Computed values

Ba(BrO3)Br (Pnma) by DFT-r2SCAN => theoretical density 4.64 g/cm^3, decomposition energy (negative if stable) 71 meV atom⁻¹, cohesive energy (E_coh) 3.42 eV atom⁻¹
Σ5(210) grain boundary in copper with co-segregated carbon and zirconium by DFT-PBE => work of separation per unit area 2.61 J m-2, solute segregation energy -1.60 eV per solute, segregation energy ΔE_seg for the least favourably bound solute atom -1.76 eV, dilation perpendicular to the boundary plane 1.06 Å
NaLuTiO4 (Pnma) by DFT-r2SCAN => net magnetization 0.00 μ_B/atom
ScCuGe2 (P4/nmm), (001) face by DFT-r2SCAN (remark: on the Sc side of (001), nearest to Sc) => adsorption energy ΔE_ads of NH3 dissociated into neighboring fragments, calculated with r2SCAN -0.74 eV
TiNbMoB6 (R3m) by DFT-r2SCAN => volume 9.2 Å³ per atom
LiSi5BO12 (Cc) by DFT-r2SCAN => volume 19.3 Å³ per atom
Ba2HIO6 (Cm) by DFT-r2SCAN => net magnetization 0.00 μ_B/atom
CsZnP (P6_3/mmc) by the study of doping limits (r2SCAN+rVV10, against HSE06's band edges) => p-type pinning energy relative to the VBM -0.62 eV, n-type doping limit below the CBM -0.86 eV
LaNiGa2 (Cmmm) by DFT-PBEsol => net magnetization 0.00 μ_B/atom
RuSi4P4 (P1), start: r²SCAN by GW (G0W0 from r2SCAN) => calculated energy gap 1.97 eV; vs measured: optical gap = 1.9 eV (at an unstated temperature, by diffuse reflectance)
cubic BN, doped with 10^18.6 cm⁻³ Be, grown at 1700 °C with anion share 1 and 10^−0.5 bar of hydrogen, annealed at 700 °C by VASP (PBEsol with hybrid band edges) (remark: hydrogen from H2 or its compound with the anion, whichever gives it the lower chemical potential) => base-10 logarithm of the hole concentration per cm³ 16.24, acceptor energy level 0.378 eV, thermodynamic supersaturation 0.0602 eV
InP with 3×10¹³ cm⁻³ Mg at −0.165% strain by VASP (r2SCAN) => Eb 36.5 meV, root-mean-square radius 2.92 nm, freeze-out temperature 45.8 K